Computed values

YScO<sub>3</sub> (yttrium orthoscandate) (Pnma, No. 62), -3% strain along [001], no Poisson relaxation; evGW0@r²SCAN; lowest photon energy hν with α ≥ 10 μm⁻¹ 7.595 eV; power reflection coefficient at 589 nm 10.35 %; index of refraction n for 589 nm light 1.949; 589 nm extinction coefficient 0.000; index of refraction n for 193 nm light 2.290; 193 nm extinction coefficient 0.000
InB<sub>3</sub>PBi<sub>3</sub> (Pmm2, No. 25); SCAN+rVV10 (remark: doubtful: it includes the strain energy of another functional's geometry); enthalpy of formation 0.56 eV per atom
MgNa2SnTe4 (I-4); PBEsol; electron effective mass m* 0.67 mₑ
MnCuCo4Sn2 (P4/mmm), +1.5% biaxial strain in the (001) plane, other dimensions held; PBEsol; electronic density of states near the Fermi level (within about 0.4 eV) 0.985 states/eV per atom; degree of spin polarisation around E<sub>F</sub> -22.28 %; maximum site-projected spin moment 3.118 Bohr magnetons; strain energy E<sub>s</sub> 5.814 meV per atom; mean in-plane stress (negative in compression) 4.725 GPa
ordered PuSe<sub>0.25</sub>S<sub>0.75</sub> (Pm-3m, No. 221), +2.4% biaxial strain parallel to (001), zero out-of-plane strain; r2SCAN; electronic density of states near the Fermi level (within about 0.2 eV) 2.010 states/eV per atom; degree of spin polarisation around E<sub>F</sub> 89.01 %; maximum site-projected spin moment 5.559 Bohr magnetons; strain energy E<sub>s</sub> -27.70 meV per atom; mean in-plane stress (negative in compression) 3.881 GPa
Cs<sub>2</sub>MgClI<sub>3</sub> (Immm, No. 71); r2SCAN (remark: doubtful); hole effective mass m<sub>h</sub>* harmonically averaged over directions 4.319 mₑ
La<sub>2</sub>RhIn<sub>8</sub> (P4/mmm, No. 123); r2SCAN; a-axis lattice constant 4.725 Å; lattice parameter c 12.44 Å; calculated density 7.765 g cm⁻³; average nearest-neighbor distance 3.081 Å; min. Rh–1NN distance 2.779 Å; longest center-to-vertex distance in the Rh coordination polyhedron 2.779 Å [experiment: a = 4.698, c = 12.344 Å (293 K, diffraction)]
Pb2SnTi3O9 (P4/mmm), at 6 GPa; HSE06; theoretical minimum direct band gap 2.297 eV
SrSnZnSb2 (Cmc21); r2SCAN; volume per atom 29.9 Å³/atom
MoWZr<sub>2</sub>S<sub>8</sub> (P3m1, No. 156); r²SCAN-L; theoretical E<sub>gap</sub> 0.00 eV
Sr<sub>2</sub>CoIn<sub>2</sub>O<sub>6</sub> (C2/m, No. 12); TPSS; electronic density of states near the Fermi level (within about 0.4 eV) 0.212 states/eV per atom; degree of spin polarisation around E<sub>F</sub> -73.94 %; maximum site-projected spin moment 2.566 Bohr magnetons
HfSiO<sub>4</sub> (hafnium(IV) silicate) (Cmmm, No. 65); HSE06; theoretical E<sub>gap</sub> 3.57 eV [experiment: HfSiO4 (amorphous): band gap = 6.0 eV]
Cu<sub>4</sub>AgGa (Cmmm, No. 65); GAM; enthalpy of formation -0.06 eV per atom
CaWMnP2 (I-4m2); HSE06; electronic density of states near the Fermi level (within about 0.2 eV) 0.426 states/eV per atom; degree of spin polarisation around E<sub>F</sub> -15.54 %; maximum site-projected spin moment 3.425 Bohr magnetons
GdH<sub>3</sub> (gadolinium(III) hydride) (P6<sub>3</sub>/mmc, No. 194), (0001) in-plane biaxial strain of -2%; mBEEF; theoretical E<sub>gap</sub> 0.00 eV [experiment: GdH3 (P-3c1): optical gap = 2.55 eV (at an unstated temperature, by optical transmission, on a film)]
Cu2SnTe3 (Cc), -3% uniaxial strain along [001]; r2SCAN; electronic density of states near the Fermi level (within about 0.4 eV) 0.189 states/eV per atom; strain energy E<sub>s</sub> 5.196 meV per atom; axial stress under uniaxial loading (tensile positive) -1.811 GPa
Mn<sub>4</sub>FeNi<sub>3</sub> (Pmmm, No. 47); PBEsol+DMFT; largest long-lived d-shell local moment in the paramagnetic state 3.485 Bohr magnetons; maximum equal-time d-shell moment 3.648 Bohr magnetons
AgAuTl<sub>2</sub>Te<sub>8</sub> (P-1, No. 2); HISS; electronic density of states near the Fermi level (within about 0.4 eV) 0.289 states/eV per atom
hexagonal LiO (P63/mmc), +1.5% uniaxial strain along [1-100], other dimensions held; HSE06; electron effective mass m* 0.84 mₑ
Ta<sub>3</sub>Pb (I-42m, No. 121); LDA; electronic density of states near the Fermi level (within about 0.4 eV) 0.607 states/eV per atom
CeTi<sub>2</sub>B<sub>2</sub> (I4/mmm, No. 139); HSE06; theoretical E<sub>gap</sub> 0.00 eV
PtPdRb₂O₄ (C2, no. 5), ordered C2 structure; PBEsol (remark: doubtful: it relaxed to a cell whose proportions differ from the given one's by over 8%); volume per atom 21.4 Å³/atom
zinc-blende cadmium(II) selenide (F-43m, No. 216); PET-OMAD-S (machine-learned potential); volume per atom 28.1 Å³/atom [experiment: CdSe (P63mc): volume = 28.05 Å³/atom (diffraction)]
In<sub>6</sub>GaAs<sub>6</sub>Sb (R3m, No. 160), lattice fixed to that of In<sub>6</sub>GaP<sub>6</sub>Sb; r2SCAN; average nearest-neighbor distance 2.558 Å; average distance from the As site to its 4 nearest neighbors 2.561 Å